First-principles data

Rb2ScAlF4Cl4 (I4/mmm); PET-MAD-S 1.6 (machine-learned potential); volume 21.1 Å³/atom
LiC₂HO₂ (P-1, No. 2); DFT-PBEsol; lattice constant a 3.326 Å; lattice constant b 4.921 Å; lattice constant c 7.455 Å; density 1.826 g/cm³; mean distance to the nearest neighbour 1.325 Å; shortest distance between two atoms 1.097 Å; vs experimental value: a = 3.339, b = 4.93, c = 7.474 Å (120 K, X-ray diffraction, on the paper's own axes)
YLiS₂ (I4₁/amd, No. 141), neutral oxygen interstitial, relative to the pure elements, supercell of 32 atoms; r2SCAN+rVV10; formation energy -1.05 eV
Ni₂PdFe₂Mn, (110) film, ≈7-Å-thick layer with the outermost Mn substituted by Co, indices in the ordered crystal's lattice basis; HSEsol; net magnetic moment 1.86 μB/atom
Ag2Cr2TiSe6 (P-31m), (10-10) surface, 16.3 Å film; DFT (r2SCAN); net magnetic moment 0.55 μB/atom
zinc-blende BeSe (F-43m); SevenNet-l3i5 (machine-learned potential); shear modulus (Hill average) 42.43 GPa; Young's modulus (Hill average) 108.0 GPa; elastic constant C11 117.6 GPa; elastic constant C12 60.36 GPa; elastic constant C44 55.22 GPa; Poisson's ratio (Hill average) 0.273
TiSiC₂ (Pmc2₁, No. 26); hybrid DFT (HSE06); calculated band gap 1.40 eV
Bi₂FeZr₃Hf₃ (P-62m, No. 189), tantalum on the zirconium site, Ta doping level: 16.7%; TASK; density of states within about 0.4 eV of the Fermi level 0.661 states/eV per atom